Computed values

Nd2CuO4 (I4/mmm) by SevenNet-0 (machine-learned potential) → atomic volume 13.9 A^3/atom [lab value: volume 13.45 Å³/atom (20 K, diffraction)]
NbNi2Al3 (P4/mmm) by rMS-RPBEl → atomic volume 13.5 A^3/atom
LiCd2GaTe4 (I-4) by revM06 → atomic volume 32.2 A^3/atom
cinnabar-type HgSe by r2SCAN+D3(BJ) → atomic volume 26.4 A^3/atom [lab value: HgSe (F-43m): volume 28.07 Å³/atom (diffraction)]
Zr₆WPd (I4/mmm, no. 139) by r2SCAN+D3(BJ)-ATM → atomic volume 20.6 A^3/atom
MoMn3 (Cmcm) by MACE-MPA-0 (machine-learned potential) → atomic volume 12.4 A^3/atom
Ca3Au2AgTl3 (P-62m) by DFT (r2SCAN) → atomic volume 24.6 A^3/atom
scheelite-type KTcO₄ (I4₁/a, no. 88), -0.8% biaxial strain in the (001) plane by DFT-PBEsol → atomic volume 16.6 A^3/atom [lab value: unstrained KTcO4 (I41/a): volume 16.99 Å³/atom (diffraction)]